How well do first-principles methods describe ZnV2O6 (C2)?

Band gap. Calculations give 2.83 eV with r2SCAN, 4.85 eV with PBE0, 2.55 eV with PBE+D2, 4.08 eV with HSE06, 2.52 eV with SOGGA, 2.96 eV with LAK, 2.45 eV with PBE, 4.10 eV with HSE06+D3(BJ), 2.50 eV with LDA and 2.51 eV with PBEsol. Measurements give 2.09 eV (optical gap, from a Tauc plot for an indirect gap, at an unstated temperature, by diffuse reflectance, on a powder).

Volume. Calculations give 13.07 Å³/atom with PBEsol, 13.59 Å³/atom with PET-OMAD-S (machine-learned potential), 14.67 Å³/atom with SevenNet-0 (machine-learned potential), 14.08 Å³/atom with PBE and 14.55 Å³/atom with PET-OMat-S (machine-learned potential). Measurements give 11.07 Å³/atom (diffraction).

Density. Calculations give 3.716 g/cm³ with PBEsol. Measurements give 4.38 g/cm³ (single crystal, X-ray density) and 4350 kg/m³, or 4.35 g/cm³.